compound & space group & case & observed & method & remark & result \\
\hline
TaPt2Se4Te2 & Cm, monoclinic & - & - & r²SCAN+rVV10 & doubtful: the average over energy may be far from the value at the Fermi level itself, and can even change the other way & DOS near E_F (about ±0.2 eV) 0.450 states/eV per atom \\
Gd2Rh3Al & R-3m, rhombohedral & at 7.5 gigapascals & - & DFT (PBEsol) & - & DOS near E_F (about ±0.2 eV) 0.445 states/eV per atom; electron spin polarization in an energy window around E_F -1.46 %; largest on-site spin moment 6.801 Bohr magnetons \\
1T-TiS2 & P-3m1 & - & - & LDA (VWN) & - & DOS near E_F (about ±0.2 eV) 0.192 states/eV per atom; average v_F 2.789 10⁵ m/s \\
Ba2NiAs2 & I4/mmm & - & - & r²SCAN+rVV10 & - & DOS near E_F (about ±0.2 eV) 0.345 states/eV per atom; electron spin polarization in an energy window around E_F -64.85 %; largest on-site spin moment 1.049 Bohr magnetons \\
Fe2N (diiron nitride) & P-31m, trigonal & - & Fe2N (Pbcn): ordered moment 0.06 μB (for Fe, average moment per Fe) & SCAN & - & DOS near E_F (about ±0.2 eV) 0.771 states/eV per atom; electron spin polarization in an energy window around E_F -38.24 %; largest on-site spin moment 2.052 Bohr magnetons \\
CuIn2AlO5 & P3m1, trigonal & - & - & BEEF-vdW & - & DOS near E_F (about ±0.2 eV) 0.276 states/eV per atom \\
Nb2AuC & P63/mmc & - & - & MS2 & - & DOS near E_F (about ±0.2 eV) 0.534 states/eV per atom \\
CaCuO2 & Cmmm, orthorhombic & (010) in-plane biaxial strain of +3%, no out-of-plane cell relaxation & - & DFT (PBEsol) & - & DOS near E_F (about ±0.2 eV) 0.277 states/eV per atom; elastic strain energy 18.02 meV atom⁻¹; average in-plane stress (σ_xx + σ_yy)/2 (tensile > 0) 7.795 GPa \\
SrCaAu2In2 & P-3m1 & - & - & DFT (r2SCAN) & - & DOS near E_F (about ±0.2 eV) 0.526 states/eV per atom \\
UAu2 & P6/mmm & - & ordered moment 1 μB (for U, 2 K, magnetometry and neutron diffraction) & PBEsol+SOC & not the ground state & DOS near E_F (about ±0.2 eV) 1.802 states/eV per atom; largest on-site spin moment 1.899 Bohr magnetons; largest orbital moment magnitude on any atom 1.292 Bohr magnetons \\
HfWMn4 & F-43m, cubic & - & - & DFT (r2SCAN) & - & DOS near E_F (about ±0.2 eV) 1.456 states/eV per atom \\
Cu2MoBr6 & R-3, rhombohedral & - & - & r²SCAN+rVV10 & - & DOS near E_F (about ±0.2 eV) 0.557 states/eV per atom; electron spin polarization in an energy window around E_F 98.63 %; largest on-site spin moment 2.097 Bohr magnetons \\